Compound & Symmetry & System & Method & Remark & Result & experimental value \\
\hline
NbPF & P-6m2, #187 & - & LDA & - & computed bandgap energy 0.00 eV & - \\
Fe$_2$Mn$_3$ & I4/mmm, #139 & - & GGA-PBE & not the ground state & electronic density of states near the Fermi level (within about 0.2 eV) 1.229 states/eV per atom; DOS spin polarization near E$_F$ 49.16 %; maximum local spin moment 2.086 μ_B & - \\
LiSbTe$_2$ & R-3m, #166 & - & GGA-PBE & - & CBM effective mass 0.15 m_0 & - \\
1T-SnSe$_2$ & - & under uniaxial strain of -2.25% in the [1-100] direction, other dimensions fixed & GW (G0W0@PBEsol) & - & computed minimum vertical band gap 1.492 eV & unstrained SnSe2 (P-3m1): smallest direct gap = 1.62 eV (optical measurement) \\